orthorhombic Ni3MoNb2Ti6 (space group Cmmm, #65) by vdW-DF3-opt1 => V/N 14.7 A^3/atom
β-cristobalite silica (space group I-42d, #122), (110)-plane biaxial strain: +3% by r²SCAN+D3(BJ) => V/N 15.3 A^3/atom; vs expt.: unstrained SiO2 (P3221): volume = 13.03 Å³/atom (diffraction)
trigonal KSbS2 (space group P-3m1, #164) by SCAN => V/N 26.1 A^3/atom
cubic CuMoNbTi (space group F-43m, #216), (001)-plane biaxial strain: -1% by AM05 => V/N 15.1 A^3/atom